Crystal; Space group; System; Method; Remark; Result; measured
FeMnPdNi; Pmmm; -; DFT-PBEsol; -; cell volume per atom 12.4 A^3/atom; -
Sn₂SiGe₃; P3m1; -; PET-MAD-S 1.6 (machine-learned potential); -; cell volume per atom 26.4 A^3/atom; -
GeSe₂; -; ultrathin sheet, strained +1.6% along both in-plane axes; PET-MAD-S 1.6 (machine-learned potential); -; "strain energy E_s 5.712 meV atom⁻¹; mean in-plane stress (σ_xx + σ_yy)/2 (negative in compression) 1.471 N/m"; -
Pb₂SnI₆; P3m1; -; MS2; doubtful: it includes the strain energy of another functional's geometry; formation enthalpy -0.68 eV atom⁻¹; -
Cr3Te4; C2/m; spins alternating (010) planes; optB88-vdW; doubtful: it includes the strain energy of another functional's geometry; energy difference ΔE relative to the ferromagnetically initialised solution 76.77 meV per Cr atom; -
ordered Mg₀.₅Hg₀.₅Te; Imma; -; DFT-r2SCAN; -; cell volume per atom 28.1 A^3/atom; -
Cu; -; -; DFT (LDA); -; cell volume per atom 10.9 A^3/atom; volume 11.81 Å³/atom (diffraction)
CoCuAl; Pm; at 7.5 GPa; DFT-PBE; -; "unit-cell edge length a 4.684 Å; b 4.829 Å; c-axis lattice parameter 6.319 Å; density ρ 7.020 g/cc; mean distance to the closest neighbouring atom 2.364 Å; minimum first-shell distance around Al 2.308 Å"; -
EuZn₃Al₇; R-3c; -; PBE+U; -; formation enthalpy -0.10 eV atom⁻¹; -
CuIn5S8; F-43m; -; DFT-PBE; -; D(E) averaged from about 0.4 eV below to about 0.4 eV above E_F 0.050 states/eV per atom; -
ordered ReS₁.₅Se₀.₅; -; ultrathin sheet; DFT-r2SCAN; -; "D(E) averaged from about 0.2 eV below to about 0.2 eV above E_F 0.285 states/eV per atom; average two-dimensional elastic modulus E_2D 93.41 N/m"; -
CrNiAs; P-62m; -; DFT-r2SCAN; -; net magnetization 1.04 μ_B/atom; net moment 0.37 μB/atom (at 4.2 K, from magnetisation, by an Arrott plot, on a polycrystal)
Au₅Cu₃Sn₈; C2/m; under biaxial strain of -1.5% in the (001) plane; MACE-MPA-0 (machine-learned potential); -; cell volume per atom 21.9 A^3/atom; -
Ac₂ZnSn; Fm-3m; -; DFT-r2SCAN; -; "unit-cell edge length a 8.034 Å; density ρ 8.175 g/cc; mean distance to the closest neighbouring atom 3.479 Å"; -
Sn₂CGe; P-4m2; -; optB88-vdW; -; "c33 94.14 GPa; c44 45.18 GPa; polycrystalline Poisson's ratio ν (Hill average) 0.247; empirically predicted hardness H_V 5.735 GPa; aggregate compressional wave velocity V_P 4.409 km s⁻¹; S-wave velocity of the polycrystalline material 2.555 km s⁻¹"; -
chalcopyrite In₀.₅Ga₀.₅P; -; +3% (001) biaxial strain, out-of-plane dimension fixed; DFT-PBEsol; -; "strain energy E_s 19.59 meV atom⁻¹; direction-averaged in-plane stress σ_ip (positive for tension) 4.437 GPa"; -
Na₂WO₄; Fd-3m; under biaxial strain of +0.8% in the (001) plane; HSE06@PBE; -; calculated band gap E_g 6.44 eV; -
NiPtAg₂Cu₄; P4/mmm; -; EAM (force field); -; cell volume per atom 13.6 A^3/atom; -
NaBiS₂; R-3m; at 3 GPa; PBE0; -; calculated direct band gap 2.864 eV; NaBiS2 (alloy, Fm-3m): band gap 1.4 eV (nanostructure, optical absorption)
IrNiSi₂; Pmm2; -; DFT-PBEsol; doubtful: it includes the strain energy of another functional's geometry; formation enthalpy -0.55 eV atom⁻¹; -
AgSbF₄; Cmmm; -; PET-MAD-S 1.6 (machine-learned potential); -; cell volume per atom 17.5 A^3/atom; -
Sr₂AlTaO₆; C2/m; -1.5% uniaxial deformation along [010]; DFT-PBEsol; -; "maximum distance from Ta to its first-shell neighbors 1.985 Å; mean lateral strain ε_lat 0.349 %"; -
GeHf₂N₄; R3m; -; DFT-PBEsol; -; directional harmonic mean hole mass ⟨1/m_h*⟩⁻¹ 0.847 m_e; -
MoReS₂Se₂; P-6m2; under biaxial strain of +0.5% in the (0001) plane; r2SCAN+D3(BJ); -; "unit-cell edge length a 3.212 Å; c-axis lattice parameter 12.63 Å; density ρ 7.418 g/cc; mean distance to the closest neighbouring atom 2.465 Å; minimum first-shell distance around S 2.413 Å; maximum distance from S to its first-shell neighbors 2.413 Å"; -
SrFe₂Al₂O₇; C2/c; -; PBE+U; -; formation enthalpy -2.70 eV atom⁻¹; -
C; Fd-3m; -1% uniaxial deformation along [110]; DFT-PBEsol; -; cell volume per atom 5.6 A^3/atom; unstrained C (Fd-3m): volume 5.67 Å³/atom (293 K, diffraction)
ZnO; -; -; PBE+D3; -; cell volume per atom 12.1 A^3/atom; volume 11.90 Å³/atom (293 K, diffraction)
Nb3VC2; P3m1; -; PET-OMat-S (machine-learned potential); -; cell volume per atom 13.5 A^3/atom; -
CsCl-type LaHg; Pm-3m; -; DFT-r2SCAN; -; "c44 23.50 GPa; polycrystalline Poisson's ratio ν (Hill average) 0.363; aggregate compressional wave velocity V_P 2.842 km s⁻¹; S-wave velocity of the polycrystalline material 1.316 km s⁻¹; Θ_D (elastic) 142.6 K"; -
BeZnS2; P3m1; -; DFT-PBE; -; "lowest optical phonon frequency at Γ (imaginary shown as negative) 110.3 1/cm; ε_∞ (isotropic average) 5.537"; -
α-Ga₂O₃; -; -; SevenNet-l3i5 (machine-learned potential); -; cell volume per atom 10.1 A^3/atom; Ga2O3 (C2/m): volume 10.44 Å³/atom (273 K, diffraction)
cubic CdS; F-43m; under biaxial strain of -3% in the (111) plane; DFT-PBE; -; "unit-cell edge length a 5.869 Å; density ρ 4.756 g/cc; mean distance to the closest neighbouring atom 2.540 Å; minimum first-shell distance around S 2.540 Å; maximum distance from S to its first-shell neighbors 2.551 Å; (111) out-of-plane strain 2.535 %"; unstrained CdS (cubic, F-43m): a = 5.811 Å (powder), density 4.83 g/cm³ (298 K)